PBE predicts that A15 Nb3Ga in Pm-3n has a formation energy of -0.19 eV per atom.

MACE-MPA-0+D3(BJ) (machine-learned potential) predicts that AlScBi2O6 in R3m, #160 (1 + 1 superlattice) has a formation energy of -2.44 eV per atom.

PBEsol predicts that KLaHf2O6 in Pmm2 has a formation energy of -3.40 eV per atom.

PBEsol gives ThNBr (thorium nitride bromide) in P4/nmm, #129 (remark: doubtful: it relaxed to a cell whose proportions differ from the given one's by over 8%) a formation energy of -2.10 eV per atom.

PBEsol gives TaVNb2C2N2 in Pm (1 + 1 superlattice) a formation energy of -0.78 eV per atom.

optB88-vdW gives SnAu2Lu2Ge in P3m1, #156 (1 + 1 superlattice) a formation energy of -0.69 eV per atom.

PBE+D3(BJ) gives a sheet of InS a formation energy of -0.55 eV per atom.

PBE gives SnBiPt2 in P-6m2, #187 a formation energy of -0.39 eV per atom.

PBE predicts that Cu3Se2 in P4mm, #99 has a formation energy of -0.08 eV per atom. Measurements on Cu3Se2 (P-421m) find a formation enthalpy of -94.6 kJ/mol (powder, 298.15 K, EMF).

SevenNet-l3i5 (machine-learned potential) predicts that Zn4S2TeSe in P-4m2, #115 (1 + 1 superlattice) has a formation energy of -0.67 eV per atom.

PBEsol+D3(BJ) gives wurtzite InSb in P63mc (remark: doubtful: it includes the strain energy of another functional's geometry) a formation energy of 0.01 eV per atom. As measured, InSb (F-43m) has a formation enthalpy of -30.5 kJ/mol (298.15 K).

PBE+D3(BJ) predicts that CdZnSeTe in P3m1, #156 (3 + 3 superlattice) (remark: doubtful: it includes the strain energy of another functional's geometry) has a formation energy of -0.52 eV per atom.